Calculated properties

| formula | space group | case | functional | result | lab value |
|---|---|---|---|---|---|
| orthorhombic IrCo2RuSi4 | Pmmm | - | DFT-PBEsol | DOS within ~0.2 eV of EF 0.632 states/eV per atom | - |
| monoclinic Ba6Au3Sb2As | C2/m | C2/m order | DFT-PBEsol | formation energy from the elements -0.94 eV/atom | - |
| zinc blende tungsten monocarbide | - | - | rSCAN | average volume per atom 12.8 Å^3/atom | WC (P-6m2): volume = 10.38 Å³/atom (diffraction) |
| NbMoPt6 | P4/mmm | -1.5% biaxial strain in the (001) plane | r2SCAN+SOC | DOS within ~0.2 eV of EF 0.728 states/eV per atom; maximum local spin moment 1.861 μB; largest absolute orbital contribution to an atom's magnetic moment 0.053 μB | - |